Compound & Space group & Case & measured & Functional & Result \\
\hline
L12 AuCu$_3$ & Pm$\bar{3}$m & under 4 GPa & AuCu3 (Pm-3m) at ambient pressure: volume = 13.08 Å³/atom (diffraction) & EAM (force field) & average volume per atom 12.8 Å³/atom \\
AlSb (aluminum antimonide) & F$\bar{4}$3m & uniaxial strain ε = +0.75% along [111] & unstrained AlSb (F-43m): volume = 28.86 Å³/atom (diffraction) & PBEsol & average volume per atom 29.3 Å³/atom \\
L12 TaIr$_3$ & Pm$\bar{3}$m & - & volume = 14.67 Å³/atom (diffraction) & LDA & average volume per atom 14.3 Å³/atom \\
sphalerite-type cadmium telluride & - & - & band gap = 1.49 eV (300 K) & PBE & computed bandgap 0.62 eV \\
Mg2Si & Fm-3m & - & volume = 21.22 Å³/atom (diffraction) & LAK & average volume per atom 21.0 Å³/atom \\
TaRhCo$_2$ & P4/mmm & - & - & PBEsol & B$_0$ 278 GPa \\
L12 ScGa3 & Pm-3m & - & - & PBE & ΔH$_f$ -0.50 eV/atom \\
Al$_3$PAsSb & Imm2 & - & - & PET-OMAD-S (machine-learned potential) & average volume per atom 23.9 Å³/atom \\